DFT results

| compound | space group | system | method | remark | result | lab value |
|---|---|---|---|---|---|---|
| Mg₂Ge₃O₈ | C2/m | - | PBEsol+D3(BJ) | - | harmonic mean of the directional hole effective masses 2.662 m_e | - |
| ScInN2 | R3m | +1.5% uniaxial strain along [0001], other dimensions held | HSE06 hybrid DFT | - | calculated Eg^dir 2.214 eV | - |
| MgScCoNi₃ | R3m | - | DFT-LDA | - | net spin moment 0.19 μ_B/atom | - |
| Zr₂PdAg₃In₂ | P-4m2 | - | DFT (PBEsol) | - | lowest zone-centre optic mode frequency (negative when imaginary) 27.61 1/cm; ρph(300 K) in the ab plane 26.00 μΩ-cm; phonon-limited electrical resistivity ρc at 300 K 25.25 μΩ-cm; λe-ph 0.276; average distance an electron travels between collisions at 300 K 8.591 nm | - |
| CaMnC₂O₆ | R-3 | - | HLE17 | - | calculated bandgap energy 4.17 eV | - |
| ScIrAg₆ | Fm-3m | on the lattice of ScIrRh6 | DFT (PBEsol) | doubtful | density of electronic states g(E) within roughly 0.2 eV on either side of the Fermi level 0.509 states/eV per atom | - |
| Na2ZrSe3 | C2/m | - | r2SCAN meta-GGA | - | heat of formation -1.55 eV/atom | - |
| VTe₂ | P-6m2 | -1% biaxial strain in the (0001) plane | PBEsol+DMFT | - | calculated bandgap energy 0.00 eV | - |
| Ba2MgF6 | P-3m1 | - | DFT (PBEsol) | - | ε(0) 14.5 | - |
| ordered InP₀.₂As₀.₄Sb₀.₄ | C2/m | - | r2SCAN meta-GGA | without LO-TO splitting | maximum zone-center phonon frequency (no LO-TO splitting) 217 1/cm | - |
| KGaO₂ | Pna2₁ | - | r2SCAN+rVV10 | - | atomic volume 15.0 Å3/atom | KGaO2 (Pbca): volume = 15.07 Å³/atom (diffraction) |
| B19 MoIr | Pmma | -2% biaxial strain in the (001) plane | DFT (PBEsol) | without LO-TO splitting | maximum zone-center phonon frequency (no LO-TO splitting) 230 1/cm | - |
| Zr₂CS | R3m | - | r2SCAN meta-GGA | - | heat of formation -1.57 eV/atom | - |
| CuAgHgGeS₃Te | P1 | - | r2SCAN meta-GGA | - | highest Γ-point phonon frequency of the simulation cell 354.8 1/cm; energy of mixing ΔE_mix (reference states: Ag₂HgGeS₃Te and Cu₂HgGeS₃Te, both in space group Cm) -0.538 meV/atom | - |
| Y₃O | R-3c | - | r2SCAN+SOC | - | atomic volume 23.3 Å3/atom | - |
| BaRhZn₂ | R3m | - | HSE12s+SOC | - | calculated bandgap energy 0.00 eV | - |
| Ca5As8 | C2/m | - | DFT (PBEsol) | doubtful | relative permittivity εr (electronic contribution, averaged over directions) 13.82; n∞ (orientational average) 3.718 | - |
| ZrTe₂ | P6₃mc | - | HSE06+D3(BJ) | - | lowest zone-centre optic mode frequency (negative when imaginary) 26.50 1/cm | - |
| NaBHfO₄ | I-4 | on the lattice of NaBTiO4 | MACE-MPA-0 (machine-learned potential) | without LO-TO splitting | maximum zone-center phonon frequency (no LO-TO splitting) 888 1/cm | - |
| Mg₂Pb₃S₅ | R-3m | +1% uniaxial strain along [1-100] | MACE-MPA-0 (machine-learned potential) | - | strain-induced change in total energy 0.388 meV/atom; uniaxial stress (tension positive) 0.534 GPa | - |
| Zr₂TaN₃ | Immm | - | DFT (PBEsol) | - | incompressibility 297 GPa | - |
| ZrNiSi₄ | R-3m | on the lattice of TiNiSi4 | r2SCAN meta-GGA | - | density of electronic states g(E) within roughly 0.2 eV on either side of the Fermi level 0.229 states/eV per atom | - |
| GeScSbSe | P3m1 | - | HSE06+D3(BJ) | - | electron effective mass m* 1.38 m_e | - |
| rock-salt LiCl | - | - | DFT (PBEsol) | - | calculated bandgap energy 6.35 eV | band gap = 9.4 eV (rock salt, mostly low-temperature values) |
| ordered ZrCuGa₀.₅Al₀.₅ | P-6m2 | - | r2SCAN meta-GGA | - | calculated density 6.756 g/cm³; mean nearest-neighbor separation 2.597 Å; a-axis length 4.220 Å; c lattice constant 6.474 Å; mean distance between the copper site and the 11 closest atoms 2.849 Å | - |
| Li₂YLuS₄ | I-4m2 | - | SCAN+rVV10 | - | electron effective mass m* 0.37 m_e | - |
| Co2FeSi | Fm-3m | +2.25% biaxial strain in the (001) plane, other dimensions held | PET-OMat-S (machine-learned potential) | - | lowest zone-centre optic mode frequency (negative when imaginary) 190.9 1/cm | - |
| B1 CdS | - | +0.5% uniaxial strain along [111] | PBEsol+D3(BJ) | - | atomic volume 19.0 Å3/atom | unstrained CdS (F-43m): volume = 24.81 Å³/atom (diffraction) |
| MgCd₃Hg₂Se₆ | P3m1 | - | PET-OMAD-S (machine-learned potential) | - | heat of formation -0.55 eV/atom | - |
| Hf₂PtNiGe₂ | R3m | on the lattice of Ti2PtNiGe2 | HSE06 hybrid DFT | - | lowest zone-centre optic mode frequency (negative when imaginary) 100.8 1/cm | - |
| ordered Hf₀.₅Zr₀.₅N | P-3m1 | - | HSE06 hybrid DFT | - | calculated bandgap energy 0.00 eV | - |
| ordered Mg₀.₄Cd₀.₄Hg₀.₂Te | R3m | -1.2% biaxial strain in the (0001) plane | HSE06 hybrid DFT | - | relative change in the (0001) interplanar spacing 0.954 % | - |